Calculations on Zr6CoBi2 [P-62m] with r2SCAN meta-GGA yield a volume of 22 Å³/atom.

Calculations on CsTl2SbTe4 [I-42m] with r²SCAN+rVV10 yield a volume of 38 Å³/atom.

With r2SCAN meta-GGA, we obtain for KPt4As2 [Amm2, no. 38] a volume of 22 Å³/atom.

Calculations on K2CaMgBi2 [Pccm, no. 49] with r²SCAN+rVV10 yield a volume of 36 Å³/atom.

With HSE06 hybrid DFT, we obtain for Li9SbAs2 [P-3m1, no. 164] a volume of 15 Å³/atom.

Calculations on triberyllium diphosphide [I41/acd, no. 142] with r2SCAN meta-GGA yield a volume of 13 Å³/atom.

Calculations on Ba5PbP2 [C2/c, no. 15] (no spin) with r²SCAN+rVV10 yield a volume of 39 Å³/atom.

Calculations on europium dihydride [Pnma, no. 62] with GGA-PBE yield a volume of 13 Å³/atom. When it is measured, the volume is 14.20 Å³/atom (diffraction).